Sc$_2$Zr$_3$MoN$_6$ (space group C2/m) was studied in PBEsol, where its V/N equals 11.2 Å³/atom.
Within r2SCAN, LuRuAl (space group Cmcm) is found to have a V/N of 17.5 Å³/atom.
Within r2SCAN, Nb5GaGe3 (space group P63/mcm) is found to have a V/N of 16.4 Å³/atom.
KZr2Se4 (space group Cmcm) was studied in r2SCAN+rVV10, where its V/N equals 29.4 Å³/atom.
Within r2SCAN, NdAgTi$_2$O$_6$ (space group Pmc2$_1$) is found to have a V/N of 11.6 Å³/atom.
Within r2SCAN, Nb18N19 (space group C2) is found to have a V/N of 11.0 Å³/atom.
Within r2SCAN+rVV10, TlAlW$_2$O$_8$ (space group P$\bar{3}$m1) is found to have a V/N of 16.1 Å³/atom.
cuprous sulfide (space group P2$_1$) was studied in r2SCAN, where its V/N equals 14.9 Å³/atom. Experiment gives Cu2S (P43212) a volume of 15.02 Å³/atom (diffraction).
Within r2SCAN, ordered BaGe$_{0.5}$Si$_{0.5}$N$_2$ (space group Cmc2$_1$) is found to have a V/N of 20.0 Å³/atom.
Within HSE06, AgBi$_2$NbTe$_2$O$_{10}$ (space group P$\bar{1}$) is found to have a V/N of 15.4 Å³/atom.
Within r2SCAN, Mg$_{14}$W$_{14}$N$_{28}$H (space group P$\bar{6}$) is found to have a V/N of 9.6 Å³/atom.
ordered K$_{0.5}$Li$_{0.5}$YGeS$_3$ (space group P2$_1$/m) was studied in r2SCAN+rVV10, where its V/N equals 23.0 Å³/atom.